[r²SCAN+D3(BJ)] SSe7V4 [P3m1, No. 156], non-spin-polarized: cell volume per atom = 19 Å³ per atom
[DFT-PBEsol] As2Ba2Ca2O [I4/mmm, No. 139]: cell volume per atom = 26 Å³ per atom
[DFT-PBEsol] AsSc4Te2Ti [P2/m, No. 10] (remark: not the ground state): cell volume per atom = 23 Å³ per atom
[HSE06+D3(BJ)] S4Se4TaW3 [Imm2, No. 44], (010)-plane biaxial strain: -1.6%: cell volume per atom = 18 Å³ per atom
[DFT (LDA)] SSe2Sn4Te [P4mm, No. 99]: cell volume per atom = 27 Å³ per atom
[PET-OMAD-S (machine-learned potential)] β-Bi2O3, (001)-plane biaxial strain: -0.5%: cell volume per atom = 17 Å³ per atom; vs experimental value: unstrained Bi2O3 (P-421c): volume 16.88 Å³/atom (diffraction)
[PET-OMat-S+D3(BJ) (machine-learned potential)] MoS2 [P-6m2], +1.5% biaxial strain in the (0001) plane: cell volume per atom = 18 Å³ per atom; vs experimental value: unstrained MoS2 (R3m): volume 17.61 Å³/atom (diffraction)
[PET-OMat-S (machine-learned potential)] Al2B3In2N7 [Imm2, No. 44]: cell volume per atom = 10 Å³ per atom
[PET-MAD-S 1.6 (machine-learned potential)] In2O3 [Cmc21], -3% biaxial strain in the (001) plane: cell volume per atom = 18 Å³ per atom; vs experimental value: unstrained In2O3 (R-3c): volume 12.61 Å³/atom (diffraction)
[DFT-r2SCAN] BaCuO6Te [P312, No. 149]: cell volume per atom = 15 Å³ per atom
[DFT-HSE06] Al10Co3NiTi2 [Amm2, No. 38], +0.8% [010] uniaxial strain: cell volume per atom = 14 Å³ per atom
[PET-MAD-S 1.6 (machine-learned potential)] Au5Zn3 [P4/mmm], +0.5% biaxial strain in the (001) plane: cell volume per atom = 16 Å³ per atom
[rigid-ion Morse (force field)] Ba3Ti2O7 [Imm2], -1% biaxial strain in the (010) plane (remark: doubtful): cell volume per atom = 14 Å³ per atom
[DFT-r2SCAN] Al2PSb [I-42d, No. 122], under an applied pressure of 2 GPa: cell volume per atom = 25 Å³ per atom
[DFT-r2SCAN] Li3VSSe3 [R3m]: cell volume per atom = 29 Å³ per atom
[DFT-PBEsol] Co8Ir2Ni [C2/m, No. 12]: cell volume per atom = 11 Å³ per atom
[DFT (LDA)] Au2Sb2Sn [R-3m, No. 166]: cell volume per atom = 23 Å³ per atom
[DFT-r2SCAN] AuCdY4Zn2 [Pmm2, No. 25]: cell volume per atom = 24 Å³ per atom
[PET-OMat-S (machine-learned potential)] Cd3Mg3S4Se2 [P3m1, No. 156], (0001)-plane biaxial strain: -1.5%: cell volume per atom = 25 Å³ per atom
[GAM] A15 IrTi3: cell volume per atom = 16 Å³ per atom; vs experimental value: volume 15.71 Å³/atom (diffraction)
[HSE06+D3(BJ)] C6H10O3 [P3_2, No. 145]: cell volume per atom = 9 Å³ per atom; vs experimental value: volume 8.81 Å³/atom (180 K, diffraction)
[DFT-PBEsol] NiO3Ti [R3, No. 146] (remark: doubtful: the cell isn't fully relaxed): cell volume per atom = 10 Å³ per atom; vs experimental value: NiO3Ti (R-3): volume 10.11 Å³/atom (diffraction)
[DFT-r2SCAN] AlHfPd6 [Cmmm, No. 65], chemically ordered, P4/mmm: cell volume per atom = 15 Å³ per atom
[DFT-PBEsol] N6ScTi5 [C2/m, No. 12], under an applied pressure of 4 GPa: cell volume per atom = 9 Å³ per atom